copper(II) aluminate (I4_1/amd, #141) / r2SCAN+U / volume per atom 9.3 Å³ per atom; vs measured: CuAl2O4 (Fd-3m): volume = 9.33 Å³/atom (diffraction)
MgZrN2 (R-3m, #166) / r2SCAN meta-GGA / volume per atom 11.5 Å³ per atom
Y4FeAs4O (I4mm) / r2SCAN+rVV10 / volume per atom 22.0 Å³ per atom
iron monoaluminide (P4/mmm, #123) / r2SCAN meta-GGA / ΔEf -0.20 eV per atom; vs measured: FeAl (B2, Pm-3m): formation enthalpy = -50 kJ/mol
L12 HfPt3 (Pm-3m, #221), (1 1 1) facet / r2SCAN meta-GGA / work function 5.16 eV
LuCu7O12 (Im-3) / r2SCAN+U / ΔEf -0.96 eV per atom
GaV2O4 (P2/c, #13) / r2SCAN+U / bulk elastic modulus 198 GPa
BaRh2Ge2As4 (Pc, #7) / r2SCAN meta-GGA / volume per atom 22.2 Å³ per atom
perovskite scandium chromite / r2SCAN meta-GGA / volume per atom 9.9 Å³ per atom
LaGeO2(PO4) (P-1, #2) / r2SCAN+rVV10 / calculated energy band gap 2.75 eV
Ca2RuTcO6 (P21/c) / r2SCAN meta-GGA / bulk elastic modulus 190 GPa
Li2Ca2NdYF12 (P3) / an optimally tuned hybrid (PBE-based) / short-range HFX fraction αSR (tuned) 43.9 % / spread Ω of the Wannier function used in the optimal tuning 0.62 Å²
SnNbO3 (P-1, #2) / r2SCAN+rVV10 / calculated energy band gap 0.39 eV
PaSn (Immm, #71) / r2SCAN+rVV10 / G-modulus 33 GPa / elastic modulus 85 GPa
MnFe11B6 (Fmm2, #42) / r2SCAN meta-GGA / ΔEf -0.24 eV per atom
VCu2Au (Pbcm, #57) / r2SCAN meta-GGA / volume per atom 13.6 Å³ per atom